crystal, space group, system, functional, remark, minimum direct band gap E_g (G0W0 on r2SCAN) [eV], smallest vertical gap minus band gap by single-shot GW on r2SCAN orbitals [eV], measured
Bi4As2S3, P-3m1, start: r²SCAN, G0W0@r2SCAN, -, 0.91, 0.03, -
Sn3GeO5, P2_1, start: r²SCAN, G0W0@r2SCAN, -, 3.23, 0.32, -
barium titanium nitride (BaTiN2), P4/nmm, start: r²SCAN, G0W0@r2SCAN, -, 2.04, 0.17, -
ordered Cd0.5Zn0.5SiP2, I-4, start: r²SCAN, G0W0@r2SCAN, -, 2.25, 0.00, -
zinc molybdenum nitride (Zn3MoN4), Pmn2_1, start: r²SCAN, G0W0@r2SCAN, -, 3.57, 0.24, -
chalcopyrite SnBeAs2, -, start: r²SCAN, G0W0@r2SCAN, -, 1.72, 0.21, -
Mg2Si5N8, Cc, start: r²SCAN, G0W0@r2SCAN, -, 5.52, 0.09, -
orthorhombic magnesium silicon nitride, -, start: r²SCAN, G0W0@r2SCAN, -, 6.75, 0.45, "MgSiN2 (Pna21): smallest direct gap 6.35 eV (film, optical transmittance)"
Ba4Nb2WO12, R3m, start: r²SCAN, G0W0@r2SCAN, -, 4.55, 0.00, -
CdRb2GeSe4, I-42m, start: r²SCAN, G0W0@r2SCAN, -, 3.59, 0.07, -
rubidium magnesium iodide (Rb2MgI4), I4/mmm, start: r²SCAN, G0W0@r2SCAN, -, 5.36, 0.27, -
thallium gallium telluride (TlGaTe2), I4/mcm, start: r²SCAN, G0W0@r2SCAN, -, 1.27, 0.03, -
strontium zinc arsenide (SrZn2As2), P-3m1, start: r²SCAN, G0W0@r2SCAN, -, 1.25, 0.00, -
Tb3NS3, Pnma, start: r²SCAN, G0W0@r2SCAN, 4f levels left out, 2.69, 0.00, -
AuSeO3, P-1, start: r²SCAN, G0W0@r2SCAN, -, 3.22, 0.10, -
yttrium indium oxide (YInO3), R-3, start: r²SCAN, G0W0@r2SCAN, -, 5.37, 0.31, -
Ge3Se2S, Pnma, start: r²SCAN, G0W0@r2SCAN, -, 1.70, 0.00, -
gamma-lithium beryllium silicate, -, start: r²SCAN, G0W0@r2SCAN, -, 9.44, 0.00, -
ordered Mg0.5Cd0.5GeAs2, I-4, start: r²SCAN, G0W0@r2SCAN, -, 1.20, 0.00, -
NdIO5, C2/c, start: r²SCAN, G0W0@r2SCAN, 4f levels left out, 3.95, 0.19, -
disilicon dinitride oxide (Si2ON2), Cmc2_1, start: r²SCAN, G0W0@r2SCAN, -, 7.63, 0.00, -
lanthanum indium oxide (La3InO6), Cmc2_1, start: r²SCAN, G0W0@r2SCAN, -, 4.78, 0.10, -
chalcopyrite cadmium silicon arsenide, -, start: r²SCAN, G0W0@r2SCAN, -, 1.49, 0.00, "band gap 1.55 eV (chalcopyrite, at Γ)"
MgSn2O5, Cmcm, start: r²SCAN, G0W0@r2SCAN, -, 4.64, 0.16, -